DFT results

According to r²SCAN, Li3KB4O8 (R-3) (remark: without LO-TO splitting) has a highest zone-center phonon of 1451 cm-1.
At the r²SCAN level, Er2Na2B2TeO10 (P21/c) (remark: without LO-TO splitting) shows a highest zone-center phonon of 1380 cm-1.
According to r²SCAN, BeZn2O3 (Imm2) (remark: without LO-TO splitting) has a highest zone-center phonon of 748 cm-1.
At the r²SCAN level, AlAg4F7 (C2/m) (remark: has imaginary modes; without LO-TO splitting) shows a highest zone-center phonon of 647 cm-1.
According to r²SCAN+rVV10, CdIn4As4Se (R3m) (remark: without LO-TO splitting) has a highest zone-center phonon of 227 cm-1.
At the r²SCAN level, AgCu2PS4 (Pmn21) (remark: without LO-TO splitting) shows a highest zone-center phonon of 501 cm-1.
At the r²SCAN+U level, InFe2CuSe4 (I-42m) (remark: without LO-TO splitting) shows a highest zone-center phonon of 225 cm-1.
At the r²SCAN+U level, Ba2MnP2O8 (P21/c) (remark: without LO-TO splitting) shows a highest zone-center phonon of 1158 cm-1.
At the r²SCAN level, CuAg4F5 (I4/m) (remark: has imaginary modes; without LO-TO splitting) shows a highest zone-center phonon of 620 cm-1.
At the r²SCAN level, Zn2PtO4 (P4322) (remark: without LO-TO splitting) shows a highest zone-center phonon of 644 cm-1.
At the r²SCAN+rVV10 level, Cd3Gd2Ba4S10 (Cmc21) (remark: without LO-TO splitting) shows a highest zone-center phonon of 322 cm-1.
According to r²SCAN, YFeSi (P4/nmm) (remark: without LO-TO splitting) has a highest zone-center phonon of 335 cm-1.
According to r²SCAN+U, FeB4O7 (P21/m) (remark: without LO-TO splitting) has a highest zone-center phonon of 1189 cm-1.
At the r²SCAN+U level, Mn4CoO8 (C2/m) (remark: without LO-TO splitting) shows a highest zone-center phonon of 617 cm-1.
At the r²SCAN+rVV10 level, MgSrBaAsP (Cmc21) (remark: without LO-TO splitting) shows a highest zone-center phonon of 305 cm-1.
According to r²SCAN+U, Cr2InBaO8 (P-3) (remark: has imaginary modes; without LO-TO splitting) has a highest zone-center phonon of 951 cm-1.
At the r²SCAN level, AgNbAs2O8 (P-3m1) (remark: has imaginary modes; without LO-TO splitting) shows a highest zone-center phonon of 1028 cm-1.
Experiment gives CoNaO2 (R-3m) a highest zone-centre phonon of 586 cm⁻¹ (powder, Raman scattering). According to r²SCAN+U, O3-CoNaO2 (remark: without LO-TO splitting) has a highest zone-center phonon of 614 cm-1.
According to r²SCAN+rVV10, ThGa2Br6 (Pnnm) (remark: has imaginary modes; without LO-TO splitting) has a highest zone-center phonon of 190 cm-1.
At the r²SCAN level, La6O8Se (R-3) (remark: without LO-TO splitting) shows a highest zone-center phonon of 474 cm-1.
According to r²SCAN, TaLiO3 (R3m) (remark: has imaginary modes; without LO-TO splitting) has a highest zone-center phonon of 703 cm-1.
At the r²SCAN level, PtCaSi3 (I4mm) (remark: without LO-TO splitting) shows a highest zone-center phonon of 400 cm-1.
According to r²SCAN, AlBaGe (P-6m2) (remark: without LO-TO splitting) has a highest zone-center phonon of 343 cm-1.
According to r²SCAN+U, CuCo3P4O16 (Pm) (remark: without LO-TO splitting) has a highest zone-center phonon of 1157 cm-1.